monoclinic Hf3SnSe6Te2 in P2/m | mBEEF (remark: doubtful: it includes the strain energy of another functional's geometry) | formation energy: -1.00 eV atom⁻¹
orthorhombic titanium tungsten oxide (Ti3WO8) in Immm | r2SCAN+D3(BJ)-ATM | electronic DOS in a window of about ±0.4 eV centered on the Fermi energy: 0.389 states/eV per atom | spin polarization P close to the Fermi level: 55.72 % | maximum local spin moment: 0.583 Bohr magnetons
monoclinic barium calcium zinc germanide (BaCa3Zn4Ge4) in C2/m, -0.8% axial strain in the [001] direction | r²SCAN | lowest q = 0 optical phonon frequency ν_opt (minus sign if imaginary): 62.44 cm⁻¹
rhombohedral scandium indium aluminum nitride (Sc3In2Al2N7) in R-3m, (0001) biaxial strain, ε = +2% | r²SCAN | average volume per atom: 11.2 Å^3/atom
monoclinic silver lead bromide (Ag2PbBr4) in C2/m, (010) biaxial strain, ε = +0.75% | MACE-MPA-0 (machine-learned potential) | lowest q = 0 optical phonon frequency ν_opt (minus sign if imaginary): 19.06 cm⁻¹
rhombohedral CdGa4Sb4Te in R3m | M06-SX | computed band gap: 0.79 eV [expt.: CdGa4Sb4Te (alloy, F-43m): band gap = 0.8 eV (300 K, handbook value)]
hexagonal barium arsenide (BaAs) in P-62m | M05-2X | computed minimum vertical band gap: 3.302 eV
monoclinic zirconium tantalum carbide (ZrTaC) in P21/m | SevenNet-0 (machine-learned potential) | formation energy: -0.66 eV atom⁻¹
PtS2 in Fd-3m | MS-B86bl | computed band gap: 1.63 eV [expt.: PtS2 (P-3m1): band gap = 0.95 eV (layer-type structure)]
ScBrI2 in Cm | PET-OMAD-S+D3(BJ) (machine-learned potential) | average volume per atom: 37.0 Å^3/atom
Y3Hg2Ga in P4/mmm | mBEEF | average volume per atom: 24.7 Å^3/atom
La2HfZrGe2 in Immm | HSE (remark: without LO-TO splitting) | highest-frequency Γ mode without LO–TO splitting: 182 cm⁻¹
M-type yttrium tantalate | DSH | computed band gap: 6.86 eV [expt.: band gap = 5.0 eV (transmittance)]
tetragonal cesium lithium cadmium selenide (CsLiCdSe2) in I-4m2 | HSE | computed band gap: 2.63 eV
γ-indium monoselenide in R3m, under uniaxial strain of +3% in the [1-100] direction, other dimensions fixed | rev-vdW-DF2 | ΔE vs. the undeformed cell: 4.653 meV atom⁻¹ | uniaxial normal stress (compression negative): 1.746 GPa
rhombohedral ordered Mg0.75Cd0.25Se in R-3m | GGA-PBEsol (remark: without LO-TO splitting) | highest-frequency Γ mode without LO–TO splitting: 318 cm⁻¹
chalcopyrite copper aluminum disulfide in I-42d | GGA-PBEsol | average volume per atom: 18.1 Å^3/atom [expt.: volume = 18.57 Å³/atom (diffraction)]
tetragonal intermetallic TaFe2Ni in P4/mmm, external pressure of 2.5 GPa | PET-OMat-S (machine-learned potential) | lowest q = 0 optical phonon frequency ν_opt (minus sign if imaginary): 160.6 cm⁻¹
tetragonal intermetallic ZrNbSn in I4/mmm, (110) biaxial strain, ε = +1% | HSE (remark: without LO-TO splitting) | highest-frequency Γ mode without LO–TO splitting: 236 cm⁻¹
rhombohedral lanthanum iridium oxide (La6IrO12) in R-3 | MACE-MPA-0+D3(BJ) (machine-learned potential) | lowest q = 0 optical phonon frequency ν_opt (minus sign if imaginary): 85.21 cm⁻¹
orthorhombic cobalt platinum oxide (CoPt3O6) in Cmmm | r²SCAN (remark: not the ground state) | lowest q = 0 optical phonon frequency ν_opt (minus sign if imaginary): 106.0 cm⁻¹
tetragonal zirconium niobium antimonide (ZrNbSb) in I4/mmm | HSE | formation energy: -0.69 eV atom⁻¹
tetragonal B2NP in I-42d, -2% axial strain in the [100] direction | GFN1-xTB (tight binding) | computed minimum vertical band gap: 3.047 eV
rhombohedral magnesium zinc oxide (Mg5ZnO6) in R32, (0001) biaxial strain, ε = +0.5% | PET-OMat-S (machine-learned potential) | average volume per atom: 11.5 Å^3/atom